In experiments on unstrained TiO2 (rutile, P42/mnm), the bulk modulus is 215.5 GPa (adiabatic, ultrasonic). Within PET-MAD-S 1.6+D3(BJ) (machine-learned potential), titania (#205) (on the lattice of SnO2) is found to have a bulk modulus B_0 of 133 GPa. As measured, AlP (F-43m) has a bulk modulus of 95 GPa. AlP (P-6m2) was studied in MACE-MPA-0 (machine-learned potential), where its bulk modulus B_0 equals 100 GPa. Within DFT (PBEsol), caesium cadmium bromide (#221) (on the lattice of CsPbBr3) is found to have a bulk modulus B_0 of 9 GPa. SnHfSi₂O₈ (#47) was studied in MACE-MPA-0 (machine-learned potential), where its bulk modulus B_0 equals 207 GPa. BaSr₂O₃ (#164) was studied in DFT (PBEsol), where its bulk modulus B_0 equals 87 GPa. In experiments on AlAs (zincblende, F-43m), the bulk modulus is 77 GPa. Within GFN1-xTB (tight binding), SC16 aluminum arsenide is found to have a bulk modulus B_0 of 67 GPa. Within MACE-MPA-0 (machine-learned potential), Sr₂ZrSnO₆ (#83) is found to have a bulk modulus B_0 of 140 GPa. ThWB₄ (#65) was studied in DFT (PBEsol), where its bulk modulus B_0 equals 245 GPa. As measured, Se (P3121) has a bulk modulus of 7.9 GPa (hexagonal, piston displacement). Within PBE+D4, selenium (#152) is found to have a bulk modulus B_0 of 30 GPa. Within DFT (PBEsol), MoTi (#221) (on the lattice of NbTi) is found to have a bulk modulus B_0 of 129 GPa. Within rigid-ion Morse (force field), SnSiO₄ (#44) is found to have a bulk modulus B_0 of 84 GPa. Within DFT (PBE), Ca₂Bi (#139) is found to have a bulk modulus B_0 of 31 GPa. In experiments on LiCl (Fm-3m), the bulk modulus is 31.53 GPa (298 K, adiabatic). rock-salt LiCl (Fm-3m) was studied in PET-OMAD-S (machine-learned potential), where its bulk modulus B_0 equals 34 GPa. Experiment gives AlH3 (R-3c) a bulk modulus of 40 GPa (synchrotron powder XRD under pressure). Within DFT (PBE), alpha-aluminium hydride is found to have a bulk modulus B_0 of 28 GPa. Within SevenNet-0 (machine-learned potential), Al₆N₅As (#156) (remark: doubtful: it relaxed to a cell whose proportions differ from the given one's by over 8%) is found to have a bulk modulus B_0 of 154 GPa. CoV₂S₂Se₂ (#8) was studied in PET-OMat-S (machine-learned potential), where its bulk modulus B_0 equals 84 GPa.